DFT results

Within DFT-r2SCAN, GaNb4S8 [F-43m] is found to have a length of lattice vector a of 10.034 Å. Measurements on it find a = 9.987 Å (50 K, diffraction).
Within DFT (LDA), AlN (wurtzite), Si content 6.25% of cation sites, compensating cation vacancies 2.08% of cation sites ((0001) layer biaxially strained by -2%, one Al44Si3N48 quasirandom cell, no configurational averaging) (remark: not checked against measurements) is found to have a unit-cell dimension a of 3.018 Å and a lattice parameter c of 4.994 Å.
Within DFT-r2SCAN, SrIn3 [P63/mmc] is found to have a length of lattice vector a of 7.281 Å and a c of 5.053 Å.
Pca2₁ ZrO2 with 3.12% Sr on cation sites, compensated by vacancies on 1.56% of O sites ((001) layer biaxially strained by 0%, one Zr31SrO63 quasirandom cell, no configurational averaging) was studied in DFT (LDA) (remark: not checked against measurements), where its unit-cell dimension a equals 5.222 Å, its b equals 5.021 Å and its lattice parameter c equals 5.054 Å.
Within DFT (LDA), TiO2:In,H (rutile, 1 In_Ti + 1 H_i in 8 f.u.) (lowest in energy of the arrangements tried, relaxed to σij = 0, P1 space group, indexed on the ideal rutile cell with a ≤ b) (remark: not checked against measurements) is found to have a length of lattice vector a of 4.522 Å, a lattice constant b of 4.684 Å, a c of 2.969 Å, a V/Z of 31.44 Å3 and a max. cell-angle deviation from 90° of 1.3 deg.
AlN (wurtzite), Er content 41.7% of cation sites (cell and ions relaxed to zero stress, single Al28Er20N48 SQS cell) was studied in DFT-PBEsol (remark: not checked against measurements), where its unit-cell dimension a equals 3.400 Å and its lattice parameter c equals 5.174 Å.
(Ca, Ta)-codoped w-AlN with Ca on 25% and Ta on 12.5% of cation sites (cell and ions relaxed to zero stress, single Al30Ca12Ta6N48 SQS cell) was studied in DFT-PBEsol (remark: not checked against measurements), where its unit-cell dimension a equals 3.321 Å and its lattice parameter c equals 5.157 Å.
Within DFT-r2SCAN, L12 YPt3 [Pm-3m] is found to have a length of lattice vector a of 4.097 Å. In experiments on YPt3 (Pm-3m), a = 4.075 Å (ordered Cu3Au type).